Simulation summary

Nb4TiN5 (space group I4/mmm), +1% biaxial strain in the (100) plane by SevenNet-l3i5 (machine-learned potential) → volume 11.0 Å³/atom
Mn$_3$RhN (space group Pm$\bar{3}$m, #221), pressure: 6 GPa by PBE → volume 10.5 Å³/atom
beta′-MoO$_3$, +1% isotropic strain within the (001) plane by MACE-MPA-0 (machine-learned potential) → volume 14.8 Å³/atom; vs experiment: unstrained MoO3 (P21/c): volume 13.34 Å³/atom (diffraction)
zinc-blende ZnS (space group F-43m), -0.5% uniaxial strain along [110] by WC → volume 19.6 Å³/atom; vs experiment: unstrained ZnS (F-43m): volume 20.51 Å³/atom (diffraction)
Lu$_2$AgTl (space group Fm$\bar{3}$m, #225), pressure: 1.5 GPa by optB88-vdW → volume 23.5 Å³/atom
CsCl-type CsBr (space group Pm-3m) by PBEsol → volume 38.3 Å³/atom
SiCl$_3$ (space group C2/m, #12) by SevenNet-l3i5+D3(BJ) (machine-learned potential) → volume 29.4 Å³/atom
Sn3C2Ge (space group Imm2) by PBEsol → volume 19.3 Å³/atom
InAlPAs (space group Pmn2$_1$, #31) by PBEsol → volume 23.9 Å³/atom
Pb$_5$STe$_4$ (space group I4/mmm, #139) by PBE → volume 33.9 Å³/atom
Hf3SnO8 (space group Pmm2), -1% uniaxial strain along [100] by PBE → volume 11.4 Å³/atom
Cd$_4$MgTe$_5$ (space group Imm2, #44) by PBE → volume 35.6 Å³/atom
CsKHCl (space group P4mm, #99), +1.2% uniaxial strain parallel to [001] by PBEsol → volume 33.1 Å³/atom
Co$_3$Pd$_2$Ni$_2$ (space group R3m, #160) by EAM (force field) → volume 12.4 Å³/atom
Pt2Ge (space group P63/mmc), at 3 GPa by PET-OMat-S (machine-learned potential) → volume 15.7 Å³/atom
Pb$_2$SrIrO$_6$ (space group Fm$\bar{3}$m, #225) by PBEsol → volume 14.9 Å³/atom
Al$_2$PAs (space group P3m1, #156), +1% isotropic strain within the (0001) plane by GFN1-xTB (tight binding) → volume 21.8 Å³/atom
GdOF (space group Fddd) by PBE+U → volume 15.6 Å³/atom
EuSm$_2$Se$_4$ (space group I$\bar{4}$2d, #122) by PBE+U → volume 25.8 Å³/atom
SnPb$_3$Te$_4$ (space group R3m, #160) by PET-OMat-S (machine-learned potential) → volume 35.3 Å³/atom
CsCl-type MnHg by RPBE → volume 18.9 Å³/atom; vs experiment: volume 18.38 Å³/atom (diffraction)
Sr$_2$NbSnO$_6$ (space group P4/mmm, #123), pressure: 12 GPa by PBE → volume 13.0 Å³/atom
TaMo$_3$N$_4$ (space group P2/m, #10), +1.5% uniaxial strain parallel to [001] by PET-OMAD-S (machine-learned potential) → volume 10.1 Å³/atom
WIrO$_4$ (space group Cmmm, #65), -0.8% uniaxial strain parallel to [010] by LDA → volume 10.7 Å³/atom